With r²SCAN, we obtain for TaTi<sub>5</sub>Fe<sub>2</sub> (P-4m2) a volume per atom of 14.9 Å^3/atom.

Calculations on the NaCl-type thulium arsenide(110) surface (6.1 Å film) with PBEsol yield a mean nearest-neighbor separation of 2.813 angstrom, a slab thickness d between the centres of the outermost atoms of 4.077 angstrom and a shortest interatomic distance d<sub>min</sub> of 2.771 angstrom.

Calculations on the ScZrN<sub>2</sub>(10-10) surface (R-3m) (9.2 Å film) with PBEsol yield a specific surface energy of 3.19 J/m².

Experiment gives undoped YVO4 (I41/amd) a band gap of 3.8 eV. Calculations on Pb substituting for Y in scheelite-type YVO4 (I41/a) (1 in 8) with AM05 yield a theoretical widest gap in the density of states around E<sub>F</sub> of 1.834 eV and a theoretical energy gap between occupied and unoccupied states of 0.000 eV.

Calculations on titanium-site manganese (site 1 of 2) in Zr<sub>2</sub>Ti<sub>4</sub>CrN<sub>7</sub> (I4/mmm) (25% Mn) with r²SCAN (remark: not the ground state) yield a length of lattice vector a of 3.085 angstrom, a unit-cell edge length c of 30.55 angstrom, an average of the 6 shortest interatomic distances from the doping site of 2.209 angstrom and a ΔV<sub>atom</sub>/V<sub>atom</sub> of 0.665 %.

With r²SCAN, we obtain for a neutral Zr vacancy in Zr2BTe (P63/mmc) (32-atom cell) a mean outward displacement of first-shell atoms from the defect site of 0.114 angstrom and a largest host-atom relaxation distance of 0.114 angstrom.

Calculations on NiPd2Si4 (C2/m) with PBEsol yield a density of states within about 0.4 eV of the Fermi energy of 0.314 states/eV per atom and a mixing energy relative to Pd<sub>3</sub>Si<sub>4</sub> and Ni<sub>3</sub>Si<sub>4</sub> in the C2/m structure of 3.421 meV atom⁻¹.

With HISS+SOC, we obtain for Ca<sub>2</sub>LaBiO<sub>6</sub> (R-3) a theoretical widest gap in the density of states around E<sub>F</sub> of 4.678 eV and a theoretical energy gap between occupied and unoccupied states of 4.678 eV.

In experiments on undoped BAs (cubic (zinc blende), F-43m), the band gap is 1.82 eV (single crystal, 300 K, UV-visible absorption). With LAK, we obtain for arsenic-site bismuth in c-boron arsenide (1 in 27) a theoretical widest gap in the density of states around E<sub>F</sub> of 1.637 eV and a theoretical energy gap between occupied and unoccupied states of 1.637 eV.

Calculations on the Hf<sub>2</sub>MnB<sub>2</sub>(101) surface (P4/mbm) (5.8 Å film) with PBEsol yield a specific surface energy of 3.46 J/m².

With PBEsol+D3(BJ), we obtain for the (10-11) surface of Ba4Zn2In (R-3m) (9.8 Å film) a density of states within about 0.2 eV of the Fermi energy of 0.901 states/eV per atom.

Calculations on the Ta<sub>2</sub>MoGa<sub>2</sub>(100) surface (P4/mbm) (13.4 Å film) with PET-OMAD-S (machine-learned potential) yield a specific surface energy of 2.57 J/m².

Calculations on a neutral tellurium vacancy (next to 1 Sn and 3 V) in V<sub>3</sub>CrSnTe<sub>8</sub> (R3m) (26-atom cell) with r²SCAN yield a density of states within about 0.4 eV of the Fermi energy of 0.415 states/eV per atom, a spin polarization P close to the Fermi level of 68.37 %, a net spin magnetization integrated over the cell of 17.75 Bohr magnetons and a largest atomic spin magnetic moment of 3.381 Bohr magnetons.

With vdW-DF-C09, we obtain for Au<sub>3</sub>In<sub>3</sub>Sb (R-3) a density of states within about 0.4 eV of the Fermi energy of 0.364 states/eV per atom.

Calculations on Ca<sub>3</sub>Pd<sub>2</sub> (P4/mbm) with r²SCAN yield an E<sub>form</sub> of -0.59 eV per atom.

Calculations on gold-site manganese in NbAu<sub>2</sub> (P6/mmm) (1 in 18) with PBEsol (remark: doubtful) yield a net spin magnetization integrated over the cell of 2.672 Bohr magnetons.